Simulation summary

Crystal & Space group & Functional & Remark & Result & experimental value \\
\hline
monoclinic Ti2CoSi2 & #12 & DFT-r2SCAN & - & largest atomic moment 0.69 μB; magnetisation 0.00 T; size of the spin polarisation at Fermi level 0.00 %; lead of parallel spins over the best other order -13 meV per magnetic atom & - \\
monoclinic Pt15TcS16 & #12 & DFT-r2SCAN & the magnetic order is undecided & largest atomic moment 2.08 μB; magnetisation 0.06 T; lead of parallel spins over the best other order 1 meV per magnetic atom & - \\
hexagonal Hf2OsAl3 & #194 & DFT-r2SCAN & the magnetic order is undecided & largest atomic moment 0.10 μB; magnetisation 0.03 T; size of the spin polarisation at Fermi level 4 %; lead of parallel spins over the best other order 1 meV per magnetic atom & - \\
tetragonal Bi2CoO4 & #114 & r2SCAN+U & - & largest atomic moment 2.50 μB; magnetisation 0.00 T; lead of parallel spins over the best other order -7 meV per magnetic atom & - \\
pyrochlore Gd2Ti2O7 & - & DFT-r2SCAN & - & largest atomic moment 6.82 μB; magnetisation 0.00 T; lead of parallel spins over the best other order -3 meV per magnetic atom & ordered moment 1.9 μB (pyrochlore, for Gd, 0.25 K, less ordered Gd sublattice (1/4 of sites), 4-k model, neutron diffraction) \\
Cu5Nb4O12 & C2/m & DFT-r2SCAN & - & largest atomic moment 0.14 μB & - \\
TiNiSb & F-43m & DFT-r2SCAN & - & largest atomic moment 0.47 μB; magnetisation 0.00 T; size of the spin polarisation at Fermi level 0.00 %; lead of parallel spins over the best other order -10 meV per magnetic atom & - \\
tetragonal La4ThAu2Bi & #140 & r2SCAN+rVV10 & - & largest atomic moment 0.25 μB; magnetisation 0.13 T; size of the spin polarisation at Fermi level 30 %; lead of parallel spins over the best other order 7 meV per magnetic atom & - \\
tetragonal Cs2I & #136 & DFT-r2SCAN & - & largest atomic moment 0.03 μB; magnetisation 0.03 T; size of the spin polarisation at Fermi level 26 % & - \\
orthorhombic WCoRu2 & #63 & DFT-r2SCAN & - & largest atomic moment 0.84 μB; magnetisation 0.00 T; size of the spin polarisation at Fermi level 0.00 %; lead of parallel spins over the best other order -7 meV per magnetic atom & - \\
cubic Ca2MoH6 & #225 & DFT-r2SCAN & - & largest atomic moment 0.74 μB; magnetisation 0.23 T; lead of parallel spins over the best other order 20 meV per magnetic atom & - \\
perovskite-type YRh3B & - & DFT-r2SCAN & the magnetic order is undecided & largest atomic moment 0.19 μB; magnetisation 0.09 T; size of the spin polarisation at Fermi level 3 %; lead of parallel spins over the best other order 2 meV per magnetic atom & - \\
monoclinic GdAl22Si6BO48 & #6 & DFT-r2SCAN & the magnetic order is undecided & largest atomic moment 6.81 μB; magnetisation 0.11 T; lead of parallel spins over the best other order 0.0 meV per magnetic atom & - \\
TiNb3S6 & P6322 & r2SCAN+rVV10 & the magnetic order is undecided & largest atomic moment 0.76 μB; magnetisation 0.07 T; size of the spin polarisation at Fermi level 74 %; lead of parallel spins over the best other order 2 meV per magnetic atom & - \\
MnNiAl2 & R-3m & DFT-r2SCAN & the magnetic order is undecided & largest atomic moment 3.12 μB; magnetisation 0.00 T; size of the spin polarisation at Fermi level 0.00 %; lead of parallel spins over the best other order -4 meV per magnetic atom & Ni0.5Mn0.5Al (alloy, Pm-3m): saturation moment per atom 0.385 μB (4 K, vibrating sample magnetometry) \\
trigonal Al4V2O9 & #165 & r2SCAN+U & - & largest atomic moment 1.53 μB; magnetisation 0.00 T; lead of parallel spins over the best other order -2 meV per magnetic atom & - \\
tetragonal Ba3VSe5 & #140 & r2SCAN+rVV10 & - & largest atomic moment 0.96 μB; magnetisation 0.00 T; lead of parallel spins over the best other order -2 meV per magnetic atom & - \\
cubic CoRhGa2 & #225 & DFT-PBEsol & the magnetic order is undecided & largest atomic moment 0.32 μB; magnetisation 0.00 T; size of the spin polarisation at Fermi level 0.00 %; lead of parallel spins over the best other order -1 meV per magnetic atom & - \\
NiV3O6 & Ia-3 & DFT-r2SCAN & - & largest atomic moment 1.59 μB; magnetisation 0.35 T; size of the spin polarisation at Fermi level 100 %; lead of parallel spins over the best other order -31 meV per magnetic atom & - \\
tetragonal Na8GdGa5Ge6O24(BH4)2 & #81 & PBE0 & the magnetic order is undecided & largest atomic moment 6.81 μB; magnetisation 0.10 T & - \\
rhombohedral Sr2La2Bi3 & #166 & r2SCAN+rVV10 & the magnetic order is undecided & largest atomic moment 0.05 μB; magnetisation 0.04 T; size of the spin polarisation at Fermi level 74 % & - \\
triclinic Er6MnAl5O18 & #2 & r2SCAN0 & 4f moments left out; the magnetic order is undecided & largest atomic moment 3.31 μB; magnetisation 0.16 T; lead of parallel spins over the best other order 0.0 meV per magnetic atom & - \\
rhombohedral Gd10Lu3Sc3O24 & #148 & DFT-r2SCAN & the magnetic order is undecided & largest atomic moment 6.85 μB; magnetisation 0.00 T; lead of parallel spins over the best other order -3 meV per magnetic atom & - \\
rhombohedral Li3Zr16Zn29 & #155 & DFT-r2SCAN & - & largest atomic moment 0.72 μB; magnetisation 0.26 T; size of the spin polarisation at Fermi level 9 %; lead of parallel spins over the best other order 20 meV per magnetic atom & - \\
YTiSi & P4/nmm & DFT-r2SCAN & - & largest atomic moment 0.70 μB; magnetisation 0.04 T; size of the spin polarisation at Fermi level 23 %; lead of parallel spins over the best other order -5 meV per magnetic atom & - \\
monoclinic Li2GdSiO3N & #8 & DFT-r2SCAN & the magnetic order is undecided & largest atomic moment 6.87 μB; magnetisation 0.00 T; lead of parallel spins over the best other order 0.0 meV per magnetic atom & - \\
orthorhombic CuNiAsO4 & #63 & r2SCAN+U & - & largest atomic moment 1.72 μB; magnetisation 0.00 T; lead of parallel spins over the best other order -6 meV per magnetic atom & - \\
orthorhombic Co2NiGe3 & #65 & DFT-r2SCAN & the magnetic order is undecided & largest atomic moment 0.37 μB; magnetisation 0.00 T; size of the spin polarisation at Fermi level 0.00 %; lead of parallel spins over the best other order -2 meV per magnetic atom & - \\
triclinic Pb11GdSbTe17 & #1 & r2SCAN+rVV10 & the magnetic order is undecided & largest atomic moment 7.05 μB; magnetisation 0.08 T; lead of parallel spins over the best other order -1 meV per magnetic atom & - \\
trigonal Bi2Mn(TeO6)(SeO4)2 & #163 & r2SCAN+rVV10 & - & largest atomic moment 2.48 μB; magnetisation 0.00 T; lead of parallel spins over the best other order -5 meV per magnetic atom & - \\
trigonal LaFeGe2O7 & #152 & r2SCAN+U & - & largest atomic moment 3.76 μB; magnetisation 0.00 T; lead of parallel spins over the best other order -16 meV per magnetic atom & - \\
trigonal Ni8Ge8Te7SeO48 & #149 & r2SCAN+U & - & largest atomic moment 1.76 μB; magnetisation 0.00 T; lead of parallel spins over the best other order -6 meV per magnetic atom & - \\